Computed values

ScBN<sub>2</sub> (P-6m2, no. 187) was studied in rev-vdW-DF2, where its DOS within ~0.2 eV of E<sub>F</sub> equals 0.510 states/eV per atom and its average Fermi velocity equals 1.731 10⁵ m/s. Within PET-OMAD-S (machine-learned potential), ordered In<sub>0.2</sub>Sc<sub>0.6</sub>Al<sub>0.2</sub>N (Cm, no. 8) is found to have a bulk modulus B<sub>0</sub> of 202 GPa. Within DFT-PBEsol, Li<sub>2</sub>O (Pn-3m, no. 224) is found to have a computed energy band gap of 2.8 eV. In the lab, Li2O (Fm-3m) shows a band gap of 8.0 eV. CeGa₂Pd₂ (P4/nmm, tetragonal) (-1.5% (110) biaxial strain) was studied in DFT-PBEsol, where its magnetic moment per atom equals 0.1 μ_B/atom. Pb2Si4C3Ge3 (P3m1) was studied in rev-vdW-DF2, where its cell volume per atom equals 18 Å³ per atom. Within DFT-PBE, CaAgAs (P63/mmc) (remark: doubtful: it includes the strain energy of another functional's geometry) is found to have a formation energy per atom of -0.7 eV per atom. Within DFT-PBE, a sheet of Bi2Te3 (+1.5% biaxial strain in its plane) is found to have a lowest optical phonon frequency at Γ (imaginary shown as negative) of 35.05 cm⁻¹. Within DFT-PBEsol, MgNb<sub>3</sub> (Pm-3n, no. 223) is found to have a DOS within ~0.2 eV of E<sub>F</sub> of 1.511 states/eV per atom. Within DFT-PBE, RuCu<sub>2</sub> (Fm-3m, no. 225) is found to have a magnetic moment per atom of 0.6 μ_B/atom. Within r2SCAN+rVV10, Y<sub>2</sub>CoSn<sub>8</sub> (P4/mmm, no. 123) is found to have a formation energy per atom of -0.3 eV per atom. alpha-Ca (at 8 GPa) was studied in DFT (LDA) (remark: doubtful), where its DOS within ~0.2 eV of E<sub>F</sub> equals 0.821 states/eV per atom. Within PET-OMAD-S+D3(BJ) (machine-learned potential), Ga3P2Sb (P3m1) is found to have a C<sub>44</sub> of 31.94 GPa, a Hill-averaged Poisson ratio of 0.283, a Vickers hardness (empirical model) of 5.404 GPa, a longitudinal sound velocity v<sub>l</sub> (polycrystalline) of 4.890 km s⁻¹, a shear sound speed (polycrystalline) of 2.688 km s⁻¹ and a θ<sub>D</sub> from the mean sound velocity of 318.6 K.